Computed values

molysite (iron trichloride), uniaxial strain ε = +2% along [11-20] by rVV10 (remark: not the ground state) => largest atomic spin magnetic moment 3.808 μB, strain energy 1.120 meV per atom, stress along the uniaxial loading direction (positive for tension) 0.763 GPa; vs experimental value: unstrained FeCl3 (R-3): ordered moment = 4.3 μB (for Fe, 4.2 K)
Ag1 Al2 Cu1 S4 in #82 by PBE+D3 => volume 19.5 Å3/atom
Al1 Cu1 Sb2 Zn1 in #47 by LDA => density of states at the Fermi energy 0.393 states/eV per atom
Na2 Nb1 O6 Ta1 in #5 by GGA-PBEsol (remark: doubtful: it includes the strain energy of another functional's geometry) => formation energy -2.67 eV per atom
dibismuth triselenide, 2D sheet by r²SCAN => a-axis lattice constant 4.155 Å, average nearest-neighbor distance ⟨dNN⟩ 2.903 Å, thickness t measured between outermost atomic centres 6.997 Å
Ag2CuSn in Pm by GGA-PBE => formation energy 0.04 eV per atom
Ge6 Pb1 Si4 Sn1 in #6, (010)-plane biaxial strain: -1.5% by RPBE+SOC => theoretical VBM–CBM gap 0.00 eV
H6 Li1 Na1 Si1 in #216 by GGA-PBE => electron effective mass 0.47 mₑ
Ta2O5 in Cmmm, +1.5% uniaxial strain along [001] by GGA-PBE => volume 14.2 Å3/atom; vs experimental value: unstrained Ta2O5 (Pmmm): volume = 12.73 Å³/atom (diffraction)
C4 Si3 Ta1 in #156 by PET-OMat-S (machine-learned potential) => bulk modulus B0 198 GPa
S5 Se3 Sn4 in #8 by LDA => electron effective mass 0.32 mₑ
F1 S3 Sc1 Sr2 in #107, at 3 GPa by GGA-PBE => a-axis lattice constant 4.912 Å, lattice parameter c 13.60 Å, density ρ 3.394 g/cm^3, average nearest-neighbor distance ⟨dNN⟩ 2.418 Å, minimum first-shell distance around F 2.187 Å, d_max from F to its first coordination shell 2.409 Å
Ba3HfSn2O9 in P4/mmm, +1% uniaxial strain along [110], other dimensions held by HSE06@PBE => theoretical Eg (direct) 3.403 eV
Al4Ga4Sb5As3 in P3m1 by PET-OMat-S (machine-learned potential) => elastic stiffness constant C44 25.49 GPa, polycrystalline Poisson's ratio ν (Hill average) 0.248, Vickers hardness predicted by an empirical model 4.579 GPa, longitudinal wave velocity of the polycrystalline aggregate 4.443 km/s, polycrystalline transverse sound velocity 2.572 km/s, Debye temperature from elastic wave velocities 281.1 K
Cd1 Hg1 S1 Te1 in #156, (0001)-plane biaxial strain: +0.8% by GGA-PBEsol => (0001) out-of-plane strain -0.650 %
Er1 O8 V2 Y1 in #82, (001)-plane biaxial strain: +3% by GGA-PBEsol => (001) out-of-plane strain -2.572 %